## rhombohedral ordered Sn0.3Si0.2Ge0.5 (space group #160)
GGA-PBEsol results
density of states within about 0.4 eV of the Fermi level: 0.065 states/eV per atom

## (110)-oriented rock-salt rubidium bromide surface, 14.9 Å thin film
PBE0@PBE results
electron affinity: 1.11 eV

## (010)-oriented monoclinic GaScY2N4 surface (space group #8), 4.9 Å thin film
GGA-PBEsol results
surface energy: 2.41 J/m²

## (10-11)-oriented trigonal gadolinium oxyselenide surface (space group #164), 9.0 Å thin film
GGA-PBEsol results
surface energy: 1.49 J/m²

## Co2AgCu2 (space group C2/m), (001) surface, 4.3 Å film
EAM (force field) results
surface energy: 2.08 J/m²

## orthorhombic Ni5Co4Fe3 (space group #25), gold substitutional on cobalt (site 1 of 4), doped with 25% gold
GGA-PBEsol results
lattice constant a: 3.548 Å
lattice constant b: 3.522 Å
lattice constant c: 10.71 Å
mean distance from the doped site to its 12 nearest neighbours: 2.579 Å
change in volume per atom: 5.507 %

## ideal β-cristobalite germanium oxide (space group #227)
MACE-MPA-0 (machine-learned potential) results
volume: 21.4 Å³ per atom
measured: GeO2 (P42/mnm): volume = 9.20 Å³/atom (diffraction)

## monoclinic SnGeSb4Te8 (space group #10)
GGA-PBE results
formation energy: -0.02 eV per atom

## rhombohedral ordered In0.5Ga0.5Se (space group #160), sheet, 3-layer-thick film
PBE+D3 results
remark: doubtful
ionization energy: 5.11 eV

## monoclinic ZrHf3S4Se4 (space group #6)
HSE results
calculated band gap: 1.02 eV

## monoclinic NbTa2C3 (space group #12)
PET-OMAD-S (machine-learned potential) results
volume: 11.0 Å³ per atom

## CoCuSi2 (space group Pmn21)
GGA-PBE results
lattice constant a: 3.417 Å
lattice constant b: 5.182 Å
lattice constant c: 5.675 Å
density: 5.905 g/cm³
mean distance to the nearest neighbour: 2.294 Å
shortest distance between two atoms: 2.281 Å